Computed values

tetragonal Co4FePt3 in I4/mmm, biaxially strained by +2% in the (001) plane / GGA-PBEsol / total magnetic moment per atom 1.37 Bohr magnetons per atom
Fe2Co2Ni3 in I4mm / LDA / calculated band gap 0.00 eV
orthorhombic CuCrTiS4 in Ima2 / BLYP (remark: doubtful: it includes the strain energy of another functional's geometry) / E_form -1.02 eV/atom
PtPI, atomically thin sheet, +2% in-plane biaxial strain / GGA-PBEsol / E_strain 7.174 meV per atom / mean normal membrane stress (tension positive) 1.466 N/m
trigonal zinc sulphide in P3m1, biaxially strained by -3% in the (0001) plane / PET-OMAD-S+D3(BJ) (machine-learned potential) / cell volume per atom 17.9 Å^3/atom; vs measured: unstrained ZnS (4-layer polytype, P63mc): volume = 19.81 Å³/atom (diffraction)
trigonal HfSi3O8 in P3m1 / revTPSS (remark: doubtful: it includes the strain energy of another functional's geometry) / E_form -2.87 eV/atom
orthorhombic K2MnS2 in Ibam, +1.6% [100] uniaxial strain / GGA-PBEsol / total magnetic moment per atom 1.00 Bohr magnetons per atom
hexagonal AuCu4In3 in P-6m2 / GGA-PBEsol / mean density of states in a window of roughly ±0.2 eV centred on E_F 0.323 states/eV per atom
orthorhombic ordered PbZr0.5Hf0.5O3 in Amm2 / GGA-PBE / cell volume per atom 14.8 Å^3/atom
rhombohedral Hf4WSi5 in R-3m / r²SCAN / cell volume per atom 18.3 Å^3/atom
monoclinic Co3Ni in P2/m, +1% [001] uniaxial strain / GGA-PBEsol / lattice parameter a 4.251 Å / b-axis length 2.444 Å / cell length c 8.008 Å / D_calc 9.399 g/cm^3 / average nearest-neighbor distance ⟨d_NN⟩ 2.436 Å / shortest Ni nearest-neighbour distance 2.442 Å
orthorhombic ordered Hf0.75Zr0.25O2 in Cmmm, under 5 GPa / PBE0@PBE / calculated direct gap E_g,dir 6.168 eV
rhombohedral CoZnOTe in R3m, biaxially strained by +1% in the (0001) plane / GGA-PBE / strain perpendicular to the (0001) plane -1.005 %
ZrFeBC in P4mm / GGA-PBEsol / E_form -0.43 eV/atom
Sr2CuO3 in Immm, -1.5% uniaxial strain along [010] / GGA-PBE (remark: doubtful) / axial stress under uniaxial loading (tensile positive) -2.369 GPa
trigonal CoAuCu2Sn4 in P3m1, under 4.5 GPa / GGA-PBE / mean density of states in a window of roughly ±0.2 eV centred on E_F 0.406 states/eV per atom
orthorhombic NbZr3Si4 in Pmmm / PET-OMat-S (machine-learned potential) / frequency of the lowest Γ-point optical mode (negative values denote imaginary frequencies) -85.72 1/cm
Sb4As3I3 in Cm, +1.5% uniaxial strain along [001] / PBE+D3(BJ) / maximum distance from I to its first-shell neighbors 3.598 Å / mean transverse normal strain -0.666 %
Mn3Ir3Sn2 in P4mm / GGA-PBE / mean density of states in a window of roughly ±0.2 eV centred on E_F 0.866 states/eV per atom / degree of spin polarisation around E_F -13.24 % / maximum local spin moment 2.757 Bohr magnetons
cubic MgPt in P2_13 / r2SCAN+rVV10 / mean density of states in a window of roughly ±0.2 eV centred on E_F 0.384 states/eV per atom
Bi2SbAsSe3Te3, atomically thin sheet, +2% in-plane biaxial strain / GGA-PBEsol / E_strain 5.780 meV per atom / mean normal membrane stress (tension positive) 1.513 N/m
tetragonal ordered Ga0.25Al0.75P0.5Sb0.5 in P-4m2, biaxially strained by +3% in the (001) plane / SevenNet-l3i5 (machine-learned potential) / E_strain 11.27 meV per atom / average in-plane stress (σ_xx + σ_yy)/2 (tensile > 0) 2.374 GPa
trigonal CsAg3O2 in P-3m1 / revPBE / E_form -0.45 eV/atom
tungsten diselenide, atomically thin sheet / GGA-PBE / E_vac − E_CBM 3.55 eV
tetragonal ordered SnSe0.2Te0.8 in I4/mmm / MACE-MPA-0 (machine-learned potential) / compression modulus 38 GPa
rhombohedral ordered In0.6Ga0.4Sb in R3m, biaxially strained by -1% in the (0001) plane / LDA / mean density of states in a window of roughly ±0.2 eV centred on E_F 0.029 states/eV per atom / E_strain 1.970 meV per atom / average in-plane stress (σ_xx + σ_yy)/2 (tensile > 0) -1.046 GPa
rhombohedral Hf2Zr3Al in R32 / PET-OMat-S (machine-learned potential) / elastic constant C44 42.55 GPa
tetragonal LaRu2P2 in I4/mmm / LAK / mean density of states in a window of roughly ±0.2 eV centred on E_F 0.526 states/eV per atom
Li2PbMgP2O8 in P-3, -0.8% uniaxial strain along [11-20] / HSE06@PBE / calculated direct gap E_g,dir 6.458 eV
cubic KMnH3 in Pm-3m, (110)-layered antiferromagnetic order / GGA-PBEsol / maximum local spin moment 3.482 Bohr magnetons / energy difference ΔE with respect to the ferromagnetically initialised state 50.01 meV per Mn atom
orthorhombic Ge3Zr2TiO9 in Amm2 / GGA-PBEsol / E_form -2.33 eV/atom
hexagonal SnZnS2 in P-6m2 / LDA (remark: doubtful) / electron band mass 0.85 m0